DFT results

Within GGA-PBE, bcc Fe (space group Im-3m) is found to have a V/N of 11.4 A^3/atom. Measurements on it find a volume of 11.76 Å³/atom (298 K, diffraction).

Within GGA-PBEsol, CoAl7 (space group P-6m2) is found to have a theoretical density of 3.390 g/cm3, an average nearest-neighbour interatomic distance of 2.667 Å, a unit-cell parameter a of 2.822 Å, a c-axis length of 17.60 Å and an average Co-site bond length (6 nearest neighbors) of 2.410 Å.

Within GGA-PBEsol, GaAl2N3 (space group P3m1) (uniaxially strained by +2% along [0001]) (remark: without LO-TO splitting) is found to have a highest optical phonon frequency at Γ of 751 cm-1.

Within r²SCAN, Ti3Nb3Al2C4 (space group P-3m1) is found to have a unit-cell parameter a of 3.097 Å, a c-axis length of 18.91 Å, a theoretical density of 5.543 g/cm3, an average nearest-neighbour interatomic distance of 2.268 Å, a shortest Al nearest-neighbour distance of 2.884 Å and a longest Al–X distance (X = first-shell neighbor) of 3.097 Å.

Within GGA-PBE, MgTe (space group Fm-3m) is found to have a theoretical density of 4.735 g/cm3, an average nearest-neighbour interatomic distance of 2.986 Å, a unit-cell parameter a of 5.973 Å and an average Mg-site bond length (2 nearest neighbors) of 2.986 Å. Experiment gives MgTe (wurtzite, P63mc) a density of 3.85 g/cm³.

Y2Sc3InP6 (space group Cm) was studied in GGA-PBE, where its V/N equals 20.6 A^3/atom.

Ni2AuAg (space group Pmm2) was studied in GGA-PBE, where its net spin moment equals 0.20 Bohr magnetons per atom.

Within SevenNet-l3i5+D3(BJ) (machine-learned potential), B1 ZnO is found to have a Debye temperature from elastic constants of 484.7 K. Measurements on ZnO (wurtzite, P63mc) find a Debye temperature of 419.1 K (298 K, from elastic constants, Hill average of single-crystal elastic constants, ultrasonic pulse).

Within MACE-MPA-0 (machine-learned potential), HfTaB2 (space group P4/mmm) (lattice fixed to that of HfTaC2) is found to have a K_0 of 358 GPa.

Within DFT-LDA, Ag6PAs (space group P-6m2) is found to have an electronic density of states near the Fermi level (within about 0.2 eV) of 0.221 states/eV per atom.

Cd4Se3Te (space group Cm) was studied in SCAN, where its theoretical E_gap equals 0.68 eV.

Sr2HfTiO6 (space group P4/mmm) (uniaxially strained by +3% along [100]) was studied in mBJ, where its directionally averaged hole effective mass (harmonic mean) equals 1.520 m0.

Within GGA-PBE, Ta2NbBiO10 (space group Amm2) is found to have a V/N of 18.1 A^3/atom.

Ni5AuSn2 (space group Amm2) (uniaxially strained by -4.5% along [010]) was studied in GGA-PBEsol, where its V/N equals 13.2 A^3/atom.

In3P2Sb (space group I-4m2) was studied in GGA-PBEsol, where its E_form equals -0.12 eV atom⁻¹.

Within r²SCAN, Y2Al3BN6 (space group Cm) (pressurized to 6 GPa) (remark: doubtful) is found to have a directionally averaged hole effective mass (harmonic mean) of 2.599 m0.

Within PBE+U, GdRhSb2 (space group P4/nmm) is found to have a net spin moment of 0.00 Bohr magnetons per atom.

Within GGA-PBEsol, Pt2Mo-type VNi2 (space group Immm) is found to have an electronic density of states near the Fermi level (within about 0.2 eV) of 0.849 states/eV per atom and an average electron speed at the Fermi level of 3.505 10⁵ m/s.

Ga5AlP6 (space group Pm) was studied in HSE06@PBE, where its theoretical E_gap equals 2.25 eV.

Within SCAN, Pb2TiSnO6 (space group I4mm) is found to have a theoretical E_gap of 2.85 eV.

Mg3CdHg2Te6 (space group Pm) was studied in PW91 (remark: doubtful: it includes the strain energy of another functional's geometry), where its E_form equals -0.59 eV atom⁻¹.

Within MACE-MPA-0 (machine-learned potential), TiCrN2 (space group P4/mmm) (remark: without LO-TO splitting) is found to have a highest optical phonon frequency at Γ of 415 cm-1.

bct Si (space group I4/mmm) was studied in GFN1-xTB (tight binding), where its elastic stiffness c44 equals 36.01 GPa, its VRH Poisson's ratio equals 0.305, its Vickers hardness H_V from an empirical formula equals 5.255 GPa, its aggregate compressional wave velocity V_P equals 7.845 km/s, its transverse sound velocity v_t of the polycrystalline aggregate equals 4.155 km/s and its Debye temperature from elastic constants equals 485.2 K. In the lab, Si (amorphous) shows a Poisson's ratio of 0.22 (298 K). In the lab, Si (cubic, Fd-3m) shows a Knoop hardness of 1150 kgf/mm², or 11.28 GPa (298 K) and a transverse speed of sound of 5.344 km/s (0 K). In the lab, Si (diamond structure, Fd-3m) shows a longitudinal speed of sound of 8433 m/s. In the lab, Si (diamond, Fd-3m) shows a Debye temperature of 645 K (300 K).

RuIr3GeSi3 (space group R3) was studied in MACE-MPA-0 (machine-learned potential), where its elastic stiffness c44 equals 91.78 GPa, its VRH Poisson's ratio equals 0.346, its aggregate compressional wave velocity V_P equals 5.793 km/s, its transverse sound velocity v_t of the polycrystalline aggregate equals 2.811 km/s and its Debye temperature from elastic constants equals 395.4 K.